Calculated properties

orthorhombic TlInAsCl (Fmmm) / DFT (LDA) / D(E) averaged from about 0.2 eV below to about 0.2 eV above EF 0.288 states/eV per atom
β-Sn₃N₄ / LAK / conduction-band effective mass 0.11 mₑ
tetragonal HfZrO₄ (I4̄m2) / DFT-PBEsol / conduction-band effective mass 0.62 mₑ
hexagonal ReFeAs (P6̄2m) / DFT-PBE / density 13.30 g/cm³ / average nearest-neighbor distance ⟨dNN⟩ 2.334 Å / unit-cell edge length a 5.914 Å / lattice parameter c 3.919 Å / average distance from the Re site to its 11 nearest neighbors 2.745 Å
orthorhombic MgMnSn₂H₆ (Amm2) / DFT-PBE / formation enthalpy 0.31 eV/atom
monoclinic GaAlSb₂ (Cm), (001) biaxial strain, ε = -1% / AM05 / volume 22.8 Å^3/atom
tetragonal YCd₄SbO₄ (P4/mmm), under 5 GPa / PET-OMAD-S (machine-learned potential) / volume 16.7 Å^3/atom
TaTeSe, ultrathin sheet / DFT (r2SCAN) (remark: without LO-TO splitting) / highest phonon wavenumber at q = 0 (without LO–TO splitting) 232 cm^-1
Cu (Fm-3m), +1% uniaxial strain along [111] / DFT (r2SCAN) / volume 11.5 Å^3/atom [experiment: unstrained Cu (Fm-3m): volume = 11.81 Å³/atom (diffraction)]
trigonal Co₃Pd₅Ni₂ (P3m1), under 5 GPa / DFT-PBE / calculated electronic band gap 0.00 eV
orthorhombic Fe₄Co₃Ni (Cmmm) / DFT (LDA) / net magnetic moment μ 2.11 μB/atom
orthorhombic Zn₇S₆Se (Imm2), (001) biaxial strain, ε = -1.5% / hybrid DFT (HSE06) / calculated electronic band gap 2.99 eV